- Cd2Se2TeZn [Imm2, orthorhombic]: GGA-PBEsol volume 28.0 Å^3/atom
- ZrS3 [P21/m]: rev-vdW-DF2 volume 20.8 Å^3/atom
- KNaS [P4/nmm, tetragonal]: PET-OMAD-S (machine-learned potential) volume 27.0 Å^3/atom
- zirconium(IV) selenide (ZrSe2) [R-3m, rhombohedral]: optB86b-vdW lowest zone-centre optic mode frequency (negative when imaginary) 102.1 cm-1
- ordered In0.375Ga0.625N [P3m1, trigonal]: r²SCAN hole conductivity effective mass (directional harmonic mean) 0.442 mₑ
- AgBa2CIr [P4/mmm, tetragonal]: MACE-MPA-0 (machine-learned potential) Hill shear modulus 22.83 GPa, Hill-averaged Young's modulus 59.59 GPa, elastic stiffness constant C11 82.78 GPa, elastic stiffness constant C12 19.58 GPa, elastic stiffness constant C13 16.21 GPa, elastic stiffness constant C33 231.6 GPa
- Zn2SSe [I-42d]: MACE-MPA-0 (machine-learned potential) volume 21.9 Å^3/atom
- ordered Mg0.5Zn0.5O [Pmmn, orthorhombic]: PBEsol+D3(BJ) computed lowest direct band-gap energy E_dir 2.906 eV [measured: Mg0.5Zn0.5O (alloy, P63mc): band gap = 4.5 eV (film)]
- BaIn3Mg [I-4m2, tetragonal]: mBEEF formation enthalpy -0.49 eV/atom
- indium(III) phosphide (InP): DD-RSH-CAM computed E_gap 1.19 eV [measured: band gap = 1.34 eV (298 K)]
- LaNi [Cmcm, orthorhombic]: GGA-PBEsol volume 21.7 Å^3/atom
- HfTi2N2 [Immm], at 10 GPa: HISS DOS within ~0.2 eV of E_F 0.277 states/eV per atom
- CoIn4 [I4/mmm, tetragonal]: r²SCAN volume 22.8 Å^3/atom
- Pt5Al [P-62m]: r²SCAN volume 15.0 Å^3/atom
- Cu4Ga2NiPt5 [C2/m, monoclinic], at 4 gigapascals: HSE DOS within ~0.4 eV of E_F 0.265 states/eV per atom
- InN3Sc2 [I4/mmm, tetragonal], biaxially strained by +0.75% in the (001) plane: GGA-PBEsol E_strained − E_unstrained 1.446 meV atom⁻¹, mean in-plane normal stress in the tension-positive convention 2.813 GPa
- O3Sr [Aea2, orthorhombic], applied [100]–[010] shear of +3%: BLYP average electronic part of the relative permittivity 2.986, directionally averaged long-wavelength refractive index 1.728
- Sr2Cu [Fm-3m]: MACE-MPA-0 (machine-learned potential) (remark: without LO-TO splitting) highest-frequency Γ mode without LO–TO splitting 119 cm-1
- MgPb3Sn2Te6 [C2/m], at 8 GPa: GGA-PBEsol volume 27.6 Å^3/atom
- AuSrZn3 [I4mm, tetragonal]: GGA-PBEsol volume 20.1 Å^3/atom
- BeMg3Te4 [Cm]: r²SCAN unit-cell parameter a 14.72 Å, cell parameter along the b axis 4.389 Å, unit-cell edge length c 7.722 Å, theoretical density 3.997 g/cc, mean NN distance 2.627 Å, ∠(a, c) of the conventional cell 99.41 degrees
- CdGeO4Zn [Imma, orthorhombic]: HSE computed E_gap 2.37 eV
- Ti2Mo2Rh [I4/mmm]: r²SCAN 300 K lattice-scattering resistivity in the basal plane 9.716 uOhm cm, c-axis resistivity due to electron-phonon scattering at 300 K 41.19 uOhm cm, electron-phonon coupling strength λ 0.164, electronic mean free path at T = 300 K 15.60 nm
- AcAs4K2LaLi4 [C2/m, monoclinic], biaxially strained by -0.5% in the (001) plane: GGA-PBEsol E_strained − E_unstrained 0.274 meV atom⁻¹, mean in-plane normal stress in the tension-positive convention -0.355 GPa